DFT results

compound & symmetry & case & functional & remark & result & measured \\
\hline
LiSeSbS & Pm & +4.5% shear strain between [001] and [010] & r²SCAN & - & energy difference ΔE with respect to the unstrained lattice 1.924 meV atom⁻¹; shear stress τ 0.563 GPa & - \\
beta-WP$_2$ & - & -2% biaxial strain in the (001) plane & HISS & - & calculated electronic band gap 0.00 eV & unstrained WP2 (Cmc21): band gap 0 eV (a metal, no gap) \\
ordered Sr$_{0.5}$Ca$_{0.5}$SnTeS & P2/m & - & vdW-DF2 & - & harmonic mean of the directional hole effective masses 0.309 mₑ & - \\
Ga2At3 & I41/amd & +1.5% biaxial strain in the (110) plane, other dimensions held & PBEsol & - & energy difference ΔE with respect to the unstrained lattice 2.440 meV atom⁻¹; average in-plane stress (tensile positive) 0.713 GPa & - \\
ScCu$_4$Al & F$\bar{4}$3m & - & SCAN+rVV10 & - & formation energy per atom -0.36 eV atom⁻¹ & - \\
MgCu$_3$B & Amm2 & - & PBEsol & without LO-TO splitting & top zone-centre optical mode 529 1/cm & - \\
Mg$_2$In$_2$Se$_5$ & P$\bar{3}$m1 & - & r2SCAN+D3(BJ) & - & cell volume per atom 25.4 Å^3/atom & - \\
ZrCuIn & P6$_3$/mmc & - & MS0 & - & calculated electronic band gap 0.00 eV & - \\
Mg$_2$PtZn & P4/mmm & - & r²SCAN & doubtful & average electron speed at the Fermi level 11.00 10⁵ m/s & - \\
Y2SeO5 & Aem2 & - & r2SCAN+rVV10 & - & harmonic mean of the directional hole effective masses 1.947 mₑ & - \\
K$_2$MgGeSe$_2$S$_2$ & C2 & - & vdW-DF2 & - & cell volume per atom 27.7 Å^3/atom & - \\
Ba$_2$LaNbO$_6$ & R$\bar{3}$ & - & MACE-MPA-0+D3(BJ) (machine-learned potential) & - & cell volume per atom 16.4 Å^3/atom & Ba2LaNbO6 (C2/m): volume 16.10 Å³/atom (diffraction) \\
Sc$_2$YGaN$_4$ & C2/m & - & HISS & - & electron band mass 0.36 mₑ & - \\
Pd$_3$Mg$_2$In & P$\bar{3}$m1 & - & OFR2 & - & cell volume per atom 16.0 Å^3/atom & - \\
Ti$_3$TaGa$_2$C$_2$ & P3m1 & - & PET-MAD-S 1.6 (machine-learned potential) & - & cell volume per atom 13.7 Å^3/atom & - \\
ordered Cd$_{0.8}$Hg$_{0.2}$S$_{0.6}$Te$_{0.4}$ & R3m & +2.25% shear strain between [11-20] and [1-100] & Stillinger-Weber (force field) & - & energy difference ΔE with respect to the unstrained lattice 1.120 meV atom⁻¹; shear stress τ 0.564 GPa & - \\